First-principles data

Measurements on InP (F-43m) find a volume of 25.27 Å³/atom (diffraction). According to PBEsol, rock-salt InP (Fm-3m) has a volume per atom of 20.3 Å3/atom.
As measured, unstrained CdGeP2 (I-42d) has a volume of 22.15 Å³/atom (diffraction). At the HSE06 level, CdGeP$_{2}$ chalcopyrite (+0.8% biaxial strain in the (110) plane) shows a volume per atom of 22.7 Å3/atom.
According to HSE06, K$_{3}$ScH$_{2}$F$_{4}$ (C2/m) has a volume per atom of 18.1 Å3/atom.
According to PBEsol, Na2SrSe2 (P-3m1) (+1% biaxial strain in the (11-20) plane) has a volume per atom of 27.4 Å3/atom.
According to PBEsol, In$_{7}$PAs$_{4}$Sb$_{2}$ (R3m) has a volume per atom of 29.5 Å3/atom.
According to r²SCAN, Nb$_{2}$VNi (Ama2) (+1.6% uniaxial strain along [010]) has a volume per atom of 15.1 Å3/atom.
According to vdW-DF-cx, BaSr$_{4}$Y$_{4}$ (I4/mmm) has a volume per atom of 39.1 Å3/atom.
At the PBEsol level, LiBa$_{4}$TaNb$_{2}$O$_{12}$ (I4/mmm) shows a volume per atom of 13.7 Å3/atom.
According to MACE-MPA-0 (machine-learned potential), HfZr$_{2}$Co$_{9}$ (R$\bar{3}$m) has a volume per atom of 13.3 Å3/atom.
At the PBEsol level, Mg$_{2}$Hg$_{2}$SSe$_{3}$ (P3m1) shows a volume per atom of 26.7 Å3/atom.
At the PBEsol level, UCuAs$_{2}$ (P4/nmm) (+1% biaxial strain in the (001) plane) shows a volume per atom of 17.9 Å3/atom.
Experiment gives TeO2 (P41212) a volume of 14.70 Å³/atom (diffraction). At the PBEsol level, TeO$_{2}$ (Fdd2) shows a volume per atom of 15.4 Å3/atom.